Computed values

N12 predicts that a neutral gallium vacancy defect (site 2 of 2) in InGa2B2Sb5 (Cm, no. 8) (30-atom cell) has a DOS within ~0.4 eV of E_F of 0.241 states/eV per atom.

GW (G₀W₀@PBEsol) predicts that the (0001) surface of hexagonal LaH3O3 (P63/m) (7.6 Å film) (remark: doubtful) has a theoretical E_g^dir of 6.727 eV.

HSE06 gives the (100) surface of Mg3Pt7 (C2/m) (13.9 Å film) a DOS within ~0.2 eV of E_F of 0.475 states/eV per atom.

HSE06+D3(BJ) gives a tin atom occupying a phosphorus lattice site in AlPSe3 (C2/m, no. 12) (1 in 6) a theoretical widest gap in the density of states around E_F of 0.900 eV and a theoretical HOMO-LUMO energy gap ΔE_HL of 0.000 eV.

WC+SOC gives a (001) film of Sr3Rh4Zn2 (about 8 Å thick (on the ordered crystal's own axes)) a work function φ of 2.9 eV.

PET-OMat-S (machine-learned potential) gives a neutral tin vacancy defect in AuInSn intermetallic (P63mc, no. 186) (24-atom cell, from the pure elements) an energy of formation of 0.6 eV.

optB88-vdW predicts that a neutral potassium vacancy defect (7-fold site) in potassium copper bromide K2CuBr3 (Pnma, no. 62) (48-atom cell, from the pure elements) (remark: doubtful: it includes the strain energy of another functional's geometry) has an energy of formation of 4.0 eV.

PBEsol+DMFT gives Cl substituting for S in FeSeS (P21/c) (1 in 8) a largest persistent d-electron local moment in the paramagnet of 0.168 μ_B and a max. instantaneous d moment of 1.546 μ_B.

PBEsol gives the (110) surface of hafnium oxide (HfO2) (Pca21, no. 29) (7.2 Å film) a theoretical E_g^dir of 4.011 eV. In experiments on bulk HfO2 (monoclinic, P21/c), the smallest direct gap is 5.61 eV (powder, 300 K, diffuse reflectance).

LAK gives the neutral oxygen interstitial in gallium aluminum arsenide Ga2Al5As7 (Imm2, no. 44) (28-atom cell, from the pure elements) (remark: doubtful: it includes the strain energy of another functional's geometry) an energy of formation of -1.7 eV.

PBEsol gives Ir4SeO7 (P1, no. 1) (far pair) a DOS within ~0.4 eV of E_F of 0.501 states/eV per atom and a pair interaction energy (negative = attractive) of -0.831 eV.

r2SCAN predicts that Ti7Bi intermetallic (I4/mmm, no. 139) has an a of 4.075 Å and a lattice parameter c of 17.47 Å.